Simulation summary

Compound, Space group, System, measured, Theory, Remark, Result
CaCdB2O5, P1, -, -, r2SCANh, -, E_form -2.6 eV/atom
Rh2Sb, #225, -, -, DFT (PBEsol), -, "mean linear thermal expansion coefficient at 300 K (full QHA, PBEsol) 7.8 ppm/K; proportion of the expansion from γ > 0 modes offset by γ < 0 modes at 300 K in PBEsol 0.0 %"
RbSc(CO3)2, #148, -, -, r2SCAN meta-GGA, -, bulk modulus K 47 GPa
NaAgP2S6, #22, -, -, HSE06 hybrid DFT, -, average volume per atom 30 Å3/atom
K2MnPdCl6, P4/m, transition: Néel, -, "r2SCAN linear response, mean field", -, linear-response MFA antiferromagnetic transition temperature T_N 647 K
NaRuWO6, P21/m, -, -, r2SCAN+rVV10, -, largest atomic magnetic moment 1.33 μB; spontaneous magnetization 0.00 T; magnetic energy difference ΔE = E_other − EFM (lowest-energy other order) -103 meV per magnetic atom
CsTmMo2O8, #49, -, -, r2SCAN meta-GGA, 4f moments left out, magnetic moment per atom 0.0 μB per atom
CuRh2O4, #141, -, -, r2SCAN meta-GGA, -, E_form -0.9 eV/atom
TlAtF6, #67, -, -, r2SCAN meta-GGA, -, magnetic moment per atom 0.0 μB per atom
HSF, #81, -, -, r2SCAN+D4, -, E_form -0.7 eV/atom
RbSr2Nb3O10, #123, -, -, DFT (PBE), -, magnetic moment per atom 0.0 μB per atom
Cs3CoO3Br, #2, -, -, r2SCAN+U, -, volumetric mass density 4.55 g/cm3; signed distance to the hull of all other phases (positive above) 14 meV atom⁻¹
Ta2Mo2CoP, #83, -, -, "the learned potential PET-OMATPES, at its own relaxed structure and not DFT's", -, "volume V from ML-potential-only geometry optimization 14.70 Å3/atom; formation energy (MLIP relaxation, no DFT) -0.312 eV/atom; energy relative to competing phases after MLIP-only relaxation 176 meV atom⁻¹"
Sb2SeS2, #62, -, "Sb2SeS2 (alloy, Pnma): band gap 1.42 eV (film, optical transmission)", DD-RSH-CAM with spin-orbit coupling, -, calculated Eg 1.6 eV
MnV2O5, C2/c, -, -, r2SCAN+U, -, largest atomic magnetic moment 4.17 μB; spontaneous magnetization 0.35 T; magnetic energy difference ΔE = E_other − EFM (lowest-energy other order) -29.1 meV per magnetic atom
ordered W0.5Mo0.5O3, #26, -, -, r2SCAN+rVV10, -, E_form -2.2 eV/atom